DFT results

Calculations on a freestanding sheet of Bi$_{2}$Te$_{2}$Se in No. 166 (1-layer slab) with PBE+D3(BJ) yield a computed bandgap energy of 0.90 eV. When Bi2Te2Se (R-3m) is measured, the band gap is 0.3 eV (n-type).

Calculations on the (10-10) TaNb$_{2}$C$_{3}$ surface in No. 164 (10.9 Å slab) with GGA-PBEsol yield a computed bandgap energy of 0.00 eV.

Calculations on titanium dioxide-B with PBEsol+U yield a computed bandgap energy of 3.19 eV. Measurements on it find a band gap of 3.0 eV (TiO2 (B), n-type).

Calculations on the (111) diamond-cubic germanium surface in No. 227 (slab thickness 19.7 Å, H-passivated) with GGA-PBEsol yield a computed bandgap energy of 0.22 eV.

Calculations on a freestanding sheet of 1T-hafnium disulfide in No. 164 (1-layer slab) with GGA-PBEsol yield a computed bandgap energy of 1.19 eV. Experiment gives bulk HfS2 (P-3m1) a band gap of 1.9 eV.

With HSE06@PBE, we obtain for a freestanding sheet of GeAsSe in No. 52 (3-layer slab) a computed bandgap energy of 2.28 eV.

Calculations on a (110) film of TaNbC2 (about 11 Å thick ({100} on the underlying cubic axes), with W for the outermost Nb) with GGA-PBEsol yield a computed bandgap energy of 0.00 eV.

Calculations on cubic lithium sulfide with GW (G₀W₀@PBEsol) yield a computed bandgap energy of 4.94 eV.

With GGA-PBE, we obtain for PdNiGeSi in Pmc21 a computed bandgap energy of 0.00 eV.

Calculations on the (110) surface of SnS in Pnma (9.4 Å film) with WC (remark: doubtful) yield a computed bandgap energy of 0.64 eV. In experiments on bulk SnS (herzenbergite, Pnma), the band gap is 1.1 eV (indirect).

With r²SCAN, we obtain for LaFeO3 in R-3c a computed bandgap energy of 0.00 eV.

With RPBE, we obtain for the (100) indium bismuthide surface in No. 129 (14.7 Å slab) a computed bandgap energy of 0.00 eV.

Calculations on CdSnO3 in C2/m with HSE06@PBE yield a computed bandgap energy of 1.88 eV. Experimentally, CdSnO3 (Pnma) has a band gap of 3.0 eV (powder).

Calculations on the (10-11) AlB2-type scandium diboride surface in No. 191 (10.7 Å slab) with BLYP yield a computed bandgap energy of 0.00 eV. In the lab, bulk ScB2 (P6/mmm) shows a band gap of 0 eV (a metal, no gap).

Calculations on the (10-10) surface of Ag2Ga in P-62m (13.6 Å film) with GGA-PBE yield a computed bandgap energy of 0.00 eV.

With GGA-PBEsol, we obtain for the (11-20) ScInGaN$_{3}$ surface in No. 156 (6.3 Å slab) (remark: doubtful: the gap is so narrow that the bands may be crossed or inverted) a computed bandgap energy of 0.02 eV.

With B3LYP, we obtain for the (11-20) InGaAsSb surface in No. 156 (8.6 Å slab) a computed bandgap energy of 1.95 eV.

With GGA-PBEsol, we obtain for the (100) facet of cuprostibite (dicopper antimonide) (10.1 Å slab) a computed bandgap energy of 0.00 eV. Measurements on bulk Cu2Sb (P4/nmm) find a band gap of 0 eV (a metal, no gap).

With HSE, we obtain for SiGe$_{3}$ in No. 115 a computed bandgap energy of 0.90 eV.

Calculations on the (0001) alpha-quartz germania surface (7.6 Å slab) with HSE06@PBE yield a computed bandgap energy of 4.55 eV. As measured, bulk GeO2 (hexagonal, quartz type, P3121) has a band gap of 6.6 eV.

With PBE+D3, we obtain for InAl$_{2}$GaO$_{6}$ in No. 146 a computed bandgap energy of 3.21 eV.

Calculations on InGaSe2 in Cm with HSE06@PBE yield a computed bandgap energy of 1.16 eV.

Calculations on a sheet of alpha-GeSe in Pnma (2 layers) with HSE06@PBE yield a computed bandgap energy of 1.51 eV. In the lab, GeSe (Pnma) shows a band gap of 1.26 eV (nanostructure, 4 layers, diffuse reflectance).

With GGA-PBEsol, we obtain for the (110) surface of SnSi2 in I4/mmm (7.1 Å film) a computed bandgap energy of 0.00 eV.

With r²SCAN, we obtain for Cd$_{3}$WN$_{4}$ in No. 31 a computed bandgap energy of 1.50 eV.

Calculations on the (110) zinc-blende cadmium telluride surface (9.4 Å slab) with PBE0@PBE yield a computed bandgap energy of 2.74 eV. Experimentally, bulk CdTe (sphalerite, F-43m) has a band gap of 1.5 eV (at Γ).

Calculations on YSc$_{4}$AlN$_{6}$ in No. 6 with HSE yield a computed bandgap energy of 1.16 eV.

Calculations on a sheet of Sn5ZnO6 in Pmm2 (1 layer) with PBE+D3(BJ) yield a computed bandgap energy of 2.61 eV.

Calculations on the (110) α-chromium surface (10.1 Å slab) with RPBE (remark: doubtful) yield a computed bandgap energy of 0.00 eV. In the lab, bulk Cr (Im-3m) shows a band gap of 0 eV (a metal, no gap).

Calculations on NaLiCu$_{2}$O$_{2}$ in No. 71 with PBEsol+U yield a computed bandgap energy of 1.75 eV.

With HSE06@PBE, we obtain for a (100) film of Y2O3 (about 11 Å thick) a computed bandgap energy of 5.00 eV.

Calculations on AlGa$_{2}$N$_{3}$ in No. 42 with GGA-PBEsol yield a computed bandgap energy of 1.12 eV. When AlGa2N3 (alloy, P63mc) is measured, the band gap is 4.09 eV (film, photoluminescence peak).